DFT results

rhombohedral MgCdO2 in R-3m, #166 by QSGW with the vertex => quasiparticle band gap from QSGW including vertex corrections 4.08 eV, minimum direct band gap from QSGW with vertex corrections 4.63 eV
Ba3V2O8 in R-3m by QSGW with the vertex => quasiparticle band gap from QSGW including vertex corrections 6.65 eV, minimum direct band gap from QSGW with vertex corrections 6.82 eV [experimental value: band gap 3.8 eV (powder, diffuse reflectance), optical gap 4.0 eV (rhombohedral, fundamental absorption boundary, optical absorption)]
zircon-type ScPO4 by QSGW with the vertex => quasiparticle band gap from QSGW including vertex corrections 8.85 eV, minimum direct band gap from QSGW with vertex corrections 9.16 eV [experimental value: optical gap 7.5 eV (powder, exciton peak in VUV luminescence excitation spectrum)]